- SnSSe [P-3m1]: GW (G₀W₀@PBE) calculated band gap 1.24 eV [experiment: SnSSe (alloy, P-3m1): band gap 1.59 eV (nanostructure, diffuse reflectance)]
- W4S3Se5 [Cm], +0.75% biaxial strain in the (100) plane: DFT-LDA calculated band gap 0.78 eV
- Ag3BO3 [R32], -2.4% uniaxial strain along [0001]: DFT (r2SCAN) calculated band gap 0.00 eV
- K2CrO4 [Cmcm]: HSEsol calculated band gap 4.54 eV
- CdI2, nanosheet: hybrid DFT (HSE06) calculated band gap 3.49 eV
- Cd4ZnHgTe6 [Pm], +2.25% uniaxial strain along [010]: HSE06@PBE calculated band gap 1.06 eV
- Sn3Si3N8 [P-6]: HSE06@PBE calculated band gap 2.73 eV
- Li2NbBiO6 [R-3], +4.5% biaxial strain in the (0001) plane, other dimensions held: DFT (r2SCAN) calculated band gap 1.05 eV
- 6H-RbMgF3, +2.4% biaxial strain in the (0001) plane: DFT (PBE) calculated band gap 6.75 eV
- SnSiO4 [Cc], -0.5% uniaxial strain along [100]: DFT (PBE) calculated band gap 2.78 eV
- β-SbO2 [C2/c], +3% uniaxial strain along [100]: HSE06@PBE calculated band gap 3.22 eV [experiment: unstrained SbO2 (Pna21): band gap 3.26 eV (powder, UV-vis absorption at room temperature)]
- FeTe [Cmcm], on the lattice of VTe: hybrid DFT (HSE06) calculated band gap 0.00 eV
- BiTaO4 [Cmmm]: HSE03 calculated band gap 2.61 eV [experiment: BiTaO4 (phase not stated): band gap 2.6 eV]
- In2Te3 [Imm2]: PBEsol0 calculated band gap 1.20 eV [experiment: In2Te3 (F-43m): band gap 1.2 eV]
- NaBiS2 [P4/mmm]: LDA (VWN) calculated band gap 0.00 eV [experiment: NaBiS2 (alloy, Fm-3m): band gap 1.4 eV (nanostructure, optical absorption)]
- half-Heusler TaFeSb [F-43m], +0.5% biaxial strain in the (001) plane: WC calculated band gap 0.83 eV [experiment: unstrained TaFeSb (F-43m): band gap 0.53 eV (room-temperature FTIR reflectance)]
- hexagonal ZnS, +2.4% shear strain between [11-20] and [1-100]: DFT (PBE) calculated band gap 2.03 eV [experiment: unstrained ZnS (2H, P63mc): band gap 3.91 eV (2 K, gap at Gamma)]
- CaHgSnSe3 [P-6]: TASK calculated band gap 1.10 eV
- Mn2P2O7 [P21/c], -1.6% biaxial strain in the (001) plane: DFT-LDA (remark: not the ground state; doubtful) calculated band gap 1.11 eV
- PtO2, nanosheet: HSE06@PBE calculated band gap 3.18 eV
- CdZnS2 [P3m1]: HSE06@PBE calculated band gap 2.32 eV
- HgZnSeTe [P3m1], on the lattice of HgZnSTe: hybrid DFT (HSE06) calculated band gap 0.00 eV
- ScGaAl2N4 [Pm], +0.75% uniaxial strain along [010]: hybrid DFT (HSE06) calculated band gap 4.39 eV
- Sc2Ge2Te5 [P-3m1], +2% biaxial strain in the (0001) plane: rev-vdW-DF2 calculated band gap 0.74 eV
- MnI2 [C2/m]: hybrid DFT (HSE06) calculated band gap 3.35 eV [experiment: MnI2 (P-3m1): band gap 4.4 eV (film, 1 layer, scanning tunnelling microscopy and spectroscopy)]
- HfSSe [P2/m], -1% uniaxial strain along [001]: PBE+D3(BJ) calculated band gap 0.36 eV
- Ba2Si3Ge [Imm2], -1.5% uniaxial strain along [010]: DFT (PBEsol) calculated band gap 0.00 eV
- FeB-type TiSi [Pnma], +3% uniaxial strain along [010]: DFT-LDA calculated band gap 0.00 eV [experiment: unstrained TiSi (Pnma): band gap 0 eV (metallic, no gap)]
- SnSiC2 [P-4m2]: r2SCAN0 calculated band gap 2.75 eV
- SrYCoO4 [I4mm]: vdW-DF-cx calculated band gap 0.00 eV
- MnBiTe3 [C2/m]: hybrid DFT (HSE06) calculated band gap 0.00 eV
- wurtzite AlAs, on the lattice of GaAs: hybrid DFT (HSE06) calculated band gap 2.39 eV [experiment: unstrained AlAs (F-43m): band gap 2.16 eV (approximate)]